First-principles data

According to DFT-HSE06, monoclinic Ta₂La₅O₁₂ in No. 12 has a calculated Eg of 0.00 eV. According to HSE12s, orthorhombic InAgS₂ has a calculated Eg of 1.82 eV. Measurements on it find a band gap of 1.98 eV (300 K, polarized electroreflectance). At the HSE12 level, orthorhombic Al₂GaRhSc₃Ge₂ in No. 38 shows a calculated Eg of 0.00 eV. According to DFT (LDA), Ta2SiGe3 in Amm2 has a calculated Eg of 0.00 eV. In experiments on TaGe1.5Si0.5 (alloy), the band gap is 0 eV (metallic, no gap).